First-principles data

compound & symmetry & system & measured & method & remark & result \\
\hline
MgCdSe$_2$ & P4/mmm & - & - & BEEF-vdW & - & cell volume per atom 22.9 Å³/atom \\
HfRuCoAl & F-43m & - & - & DFT (LDA) & - & formation energy -0.72 eV atom⁻¹ \\
SrZnGaGe2 & I-4m2 & - & - & hybrid DFT (HSE06) & - & softest optical mode frequency at q = 0 (negative if unstable) 63.14 cm^-1 \\
Zr$_3$Ir$_6$Fe$_2$Co & C2/m & - & - & LDA (VWN) & doubtful: it includes the strain energy of another functional's geometry & ΔE$_{mix}$ vs. P4/mmm ZrIr$_2$Co and P4/mmm ZrIr$_2$Fe 0.055 meV/atom \\
Mg2Zn2S3Te & Cmmm & - & - & DFT (PBEsol) & - & density of states within about 0.2 eV of the Fermi energy 0.111 states/eV per atom; Hill shear modulus 42.90 GPa; Young's modulus (Voigt–Reuss–Hill average) 108.4 GPa; Poisson's ratio (Hill) 0.263; polycrystalline longitudinal elastic wave velocity v$_l$ 5.433 km/s; shear sound speed (polycrystalline) 3.079 km/s \\
W$_2$RhCo & I4/mmm & - & - & DFT (PBEsol) & - & (ρλ)_avg over directions 7.736 10⁻¹⁶ Ω m²; basal-plane ρλ 7.452 10⁻¹⁶ Ω m²; bulk resistivity × MFP, c direction 8.373 10⁻¹⁶ Ω m²; Poisson's ratio (Hill) 0.298 \\
BeZnTe2 & P3m1 & - & - & WC & - & direction-averaged hole mass m$_h$ (harmonic mean) 0.293 m₀ \\
Ti$_3$MoAl$_4$ & C2/m & - & - & DFT (r2SCAN) & - & density ρ 4.597 g cm⁻³; mean distance to the closest neighbouring atom 2.759 Å; a-axis lattice constant 9.896 Å; unit-cell parameter b 5.533 Å; length of lattice vector c 4.935 Å; angle between the a and c axes of the conventional cell 111.7 degrees \\
Na2LiTlI4 & Cmmm & +1% biaxial strain in the (010) plane, other dimensions held & - & DFT (PBEsol) & - & computed minimum direct band gap 3.203 eV \\
GeS2 & Pnnm & - & GeS2 (I-42d): volume 22.88 Å³/atom (diffraction) & DFT (LDA) & - & cell volume per atom 19.7 Å³/atom \\
Ti$_2$Mo & I4/mmm & - & - & DFT (r2SCAN) & - & formation energy -0.05 eV atom⁻¹ \\
Pt$_3$Ni$_3$Ge$_2$Si & P-62m & - & - & PBEsol+DMFT & - & computed bandgap 0.00 eV \\